Calculated properties

ordered SnS0.1Se0.1Te0.8 in C2/m, no. 12 by DFT-PBEsol -> density 6.476 g/cm³, mean distance to the nearest neighbour 3.035 Å, lattice constant a 31.23 Å, lattice constant b 4.387 Å, lattice constant c 8.768 Å, β of the conventional cell 98.07 °
Pd2Si3Zr3 in Cmcm, no. 63 by DFT-r2SCAN -> formation energy -1.00 eV/atom
V3Ga (vanadium-gallium) in P6_3/mmc, no. 194 by DFT-PBEsol (remark: doubtful: the average over energy may be far from the value at the Fermi level itself, and can even change the other way) -> density of states within about 0.2 eV of the Fermi level 1.633 states/eV per atom
Sc3Co2Ag3 in P-62m by DFT-PBEsol -> density of states within about 0.2 eV of the Fermi level 0.630 states/eV per atom, shear modulus (Hill average) 38.55 GPa, Young's modulus (Hill average) 103.4 GPa, elastic constant C11 176.3 GPa, elastic constant C12 86.72 GPa, elastic constant C13 87.27 GPa
Cr2CuN in Pmmn, no. 59 by DFT-PBEsol -> volume 9.9 Å³/atom
ZnZrF6 (zinc fluorozirconate) in P-31c, no. 163 by SG4 -> volume 14.4 Å³/atom
Br2I4NbRb2 in C2/m, no. 12 by DFT-r2SCAN -> volume 39.3 Å³/atom
AlMoN2 in P-3m1, no. 164, at the lattice parameters of CrMoN2 by LAK -> computed band gap 0.00 eV
Bi2La4Sb2ScZr3 in C2, no. 5 by HSE12s -> density of states within about 0.4 eV of the Fermi level 1.087 states/eV per atom
AgBiOSe in P4/nmm, no. 129 by PBEsol+D3(BJ) -> computed band gap 0.24 eV; vs expt.: band gap = 0.95 eV (powder, diffuse reflectance)
Ag3Bi2Ce in P-3m1, no. 164 by SevenNet-0 (machine-learned potential) (remark: without LO-TO splitting) -> highest zone-center phonon frequency 94 cm-1
Ag3CuS2 in I4_1/a, no. 88 by DD-r²SCANH -> computed band gap 1.94 eV; vs expt.: Ag3CuS2 (I41/amd): optical gap = 1.05 eV (at room temperature, by diffuse reflectance, on a powder)
Ru6Al5Sn in Cmmm by PET-MAD-S 1.6 (machine-learned potential) -> shear modulus (Hill average) 106.1 GPa, Young's modulus (Hill average) 270.1 GPa, Poisson's ratio (Hill average) 0.273, longitudinal speed of sound in a polycrystal 6.274 km/s, transverse speed of sound in a polycrystal 3.507 km/s, elastic Debye temperature 484.6 K
Co2Fe3MnPd4 in Pmm2, no. 25 by PET-OMat-S (machine-learned potential) -> shear modulus (Hill average) 102.6 GPa, Young's modulus (Hill average) 252.2 GPa, Poisson's ratio (Hill average) 0.229, longitudinal speed of sound in a polycrystal 5.389 km/s, transverse speed of sound in a polycrystal 3.194 km/s, elastic Debye temperature 452.1 K
Ag2S3SnTeZn in Cm, no. 8, +4.5% [100]/[010] shear strain by DFT-PBEsol -> computed band gap 0.00 eV
Li2Lu2Pd2SnSi in R3m by DFT (LDA) -> hole mass (harmonic mean over directions) 0.236 m_e